DFT results

A Cd substitutional on Hg (1-fold site) in Ga2Hg2Se3Te [P3m1] (Cd doping level: 12.5%) was studied in PBE+D3, where its average DOS within approximately ±0.4 eV of the Fermi level equals 0.432 states/eV per atom. Within DFT-PBEsol, rutile tungsten dioxide [P4_2/mnm] is found to have a V/N of 10.9 Å³/atom. When WO2 (P21/c) is measured, the volume is 11.09 Å³/atom (diffraction). A two-dimensional (2D) nanosheet of Cl6FeTi [R3] (1-layer) was studied in r²SCAN+rVV10 (remark: doubtful: the cells may be in different spin or electronic states, so their differences needn't come from the stated change), where its work function Φ equals 5.87 eV. Within DFT-PBEsol, a neutral O vacancy defect (site 2 of 5) in H2MgMoO5 [P-1] (vs. pure elements, 36 atoms/cell) is found to have a ΔEf of 5.32 eV. kesterite-type CZTS was studied in HSE06+D3(BJ), where its computed electronic band gap equals 1.32 eV. Within DFT-PBE, Ge substituting for Si in Mo6AlSi [Pm-3] (1 in 4) is found to have an energy of substitution of 0.62 eV. MnP-type nickel monosilicide [Pnma] was studied in DFT (LDA), where its V/N equals 11.5 Å³/atom. In the lab, it shows a volume of 12.15 Å³/atom (diffraction). A Zn substitutional on Ga (site 2 of 4) in Ga4N3P [P3m1] (1 out of 16) was studied in DFT (r2SCAN), where its average DOS within approximately ±0.4 eV of the Fermi level equals 0.048 states/eV per atom. A (111) slab of dicalcium silicide [Fm-3m] (8.3 Å thin film) was studied in HSE06@PBE, where its conduction band minimum below the vacuum level equals 1.71 eV. Hf3TiO8 [Immm] was studied in MACE-MPA-0+D3(BJ) (machine-learned potential), where its ΔEf equals -3.60 eV atom⁻¹. MoS3SeW [Cm] was studied in hybrid DFT (HSE06), where its computed electronic band gap equals 1.38 eV. Within MS2, a (001) slab of B1 lithium fluoride (17.6 Å thin film) is found to have a conduction band minimum below the vacuum level of 0.58 eV. In the lab, LiF (Fm-3m) shows an electron affinity of 1 eV (nanostructure, 15 nm nanocrystalline film on Si(001), not epitaxial, (e).